Calculated properties

At the PBEsol level, tetragonal GaAlP2 (P-4m2) (+1.5% axial strain in the [100] direction) shows a lowest ω_opt(Γ) (< 0 if imaginary) of 117.8 cm⁻¹, an isotropic average of the lattice thermal conductivity tensor at 300 K of 45.72 W/(m K), a κ_lat ⊥ c at 300 K of 49.05 W/(m K), a c-axis lattice thermal conductivity at 300 K of 39.06 W/(m K) and an average lattice thermal conductivity of the isotopically pure crystal at 300 K of 46.81 W/(m K).

At the r2SCAN+D4 level, hexagonal SrHOI (P63mc) (-3% isotropic strain within the (0001) plane) shows a volume of 21.5 Å³ per atom.

According to OFR2, Pd10CdIn (C2/m) has a mixing energy relative to Pd5In and Pd5Cd in the Cmmm structure of -2.465 meV atom⁻¹.

According to PET-OMat-S (machine-learned potential), monoclinic TaV3CN (Cm) has a bulk modulus of 228 GPa.

At the PET-OMat-S+D3(BJ) (machine-learned potential) level, hexagonal LiTaSe2 (P-6m2) (remark: without LO-TO splitting) shows a highest Γ-point phonon frequency of 270 cm⁻¹.

According to HSE06, MgTaRh2 (P4/mmm) has a DOS within ~0.2 eV of E_F of 0.504 states/eV per atom and an avg. Fermi velocity v_F of 4.819 10⁵ m/s.

At the PBEsol0 level, tetragonal ZnGa2ZrN4 (I-4) shows a calculated band gap of 4.47 eV.

At the PBEsol level, monoclinic NbTaC (P21/m) shows a bulk modulus of 253 GPa.

Measurements on unstrained VPt (P4/mmm) find a volume of 14.08 Å³/atom (diffraction). According to MEAM (force field), VPt (P4/mmm) (+3% biaxial strain in the (100) plane) has a volume of 14.5 Å³ per atom.

At the HSE06 level, trigonal Fe5Pb (P-3m1) shows a bulk modulus of 102 GPa.

According to PBEsol, half-Heusler NbFeSb (remark: without LO-TO splitting) has a highest Γ-point phonon frequency of 271 cm⁻¹.

At the PET-MAD-S 1.6 (machine-learned potential) level, LuTaN2 (P63/mmc) shows a lowest ω_opt(Γ) (< 0 if imaginary) of 92.06 cm⁻¹.

According to Tersoff (force field), zincblende SiGe (-1.2% isotropic strain within the (110) plane) has a volume of 20.9 Å³ per atom.

According to PBEsol, rhombohedral Mg3ZnS4 (R-3m) has a volume of 17.0 Å³ per atom.

According to HSE06, rhombohedral NbAgCo3Ni (R3m) (+1.5% isotropic strain within the (0001) plane) (remark: doubtful: the cells may be in different spin or electronic states, so their differences needn't come from the stated change) has a DOS within ~0.2 eV of E_F of 0.238 states/eV per atom, a spin polarisation in the vicinity of the Fermi level of 19.43 %, a maximum site-projected spin moment of 2.050 μ_B, an E(ε) − E(0) of -29.09 meV atom⁻¹ and an average in-plane stress (tensile positive) of -1.655 GPa.

Experiment gives NaBF4 (Cmcm) a = 6.842, b = 6.272, c = 6.795 Å (293 K, synchrotron powder XRD, on the paper's own axes). Experiment gives NaBF4 (orthorhombic, Cmcm) at ambient pressure a density of 2.47 g/cm³. According to HSE06, orthorhombic NaBF4 (at 3 GPa) has a lattice parameter along the a axis of 6.660 Å, a lattice parameter b of 6.023 Å, a c-axis length of 6.677 Å, a density of 2.723 g/cm3, a mean NN distance of 1.535 Å and a shortest F–neighbor distance in the first coordination shell of 1.392 Å.

According to PBEsol, Sr2Cd3O5 (Immm) has an enthalpy of formation of -1.67 eV atom⁻¹.

According to evGW0@r2SCAN, monoclinic Al4Ga4P3As4Sb (Pm) has a calculated band gap of 1.47 eV.

According to vdW-DF3-opt1, MgAg2Cu (I4/mmm) has a volume of 15.7 Å³ per atom.

According to BEEF-vdW, tetragonal Rh3CuAl4 (P4/mmm) has a DOS within ~0.2 eV of E_F of 0.240 states/eV per atom.

According to PET-OMat-S (machine-learned potential), tetragonal ScTi2InC (P4/mmm) (remark: without LO-TO splitting) has a highest Γ-point phonon frequency of 606 cm⁻¹.

According to PBEsol, monoclinic Ca5As7P (Cm) (remark: doubtful) has a static k value of 19.7.

At the PBEsol level, FeCo4Zn3 (P4/mmm) shows a mean NN distance of 2.430 Å, a lattice parameter along the a axis of 2.820 Å and a first-shell ⟨d⟩ at the Zn site of 2.580 Å.

At the PBEsol level, RbSiH2 (C2) shows a lowest ω_opt(Γ) (< 0 if imaginary) of 56.55 cm⁻¹, an average electronic part of the relative permittivity of 3.560 and a directionally averaged long-wavelength refractive index of 1.887.